First-principles data

GW (G0W0 from r²SCAN) predicts that ZnHfN₂ [P3m1, trigonal] has a computed smallest direct gap of 3.560 eV. DFT-HSE06 predicts that BaLuO₆I [P312, trigonal] (+3% biaxial strain in (0001), no Poisson relaxation) has a computed smallest direct gap of 3.993 eV and a mean in-plane stress, positive in tension of 7.157 GPa. DD-r²SCANH predicts that HfZrN2O [I4mm] has a computed smallest direct gap of 3.739 eV. HSE03 gives GaBP2 [R3m] (-1.5% uniaxial strain along [1-100]) a computed smallest direct gap of 1.869 eV. DD-RSH-CAM gives RbHSe [P21/m] a computed smallest direct gap of 5.070 eV. optB88-vdW gives Sr₂ScNbO₆ [Fm3̄m, cubic] a computed smallest direct gap of 2.662 eV. DFT-r2SCAN gives Ag₂SCl₆ [C2/m, monoclinic] a computed smallest direct gap of 1.891 eV. DFT-HSE06 predicts that Cs₂Hg₃Pb₂S₈ [P1̄, triclinic] has a computed smallest direct gap of 2.092 eV. DFT-PBEsol predicts that chalcostibite CuSbS₂ (biaxially strained by -1.5% in the (001) plane) has a computed smallest direct gap of 1.051 eV. Measurements on unstrained CuSbS2 (Pnma) find a smallest direct gap of 1.6 eV (300 K, optical absorption). DFT-r2SCAN gives HfGe₂Si₃N₈ [R3̄m, rhombohedral] a computed smallest direct gap of 1.471 eV. DFT (LDA) predicts that M-YTaO₄ (at 3 GPa) has a computed smallest direct gap of 4.194 eV. Experiment gives YTaO4 (C2/c) at ambient pressure a band gap of 5.0 eV (transmittance). DFT (LDA) predicts that Ga₃GeCN₃ [Pm, monoclinic] (at 4.5 GPa) has a computed smallest direct gap of 2.202 eV.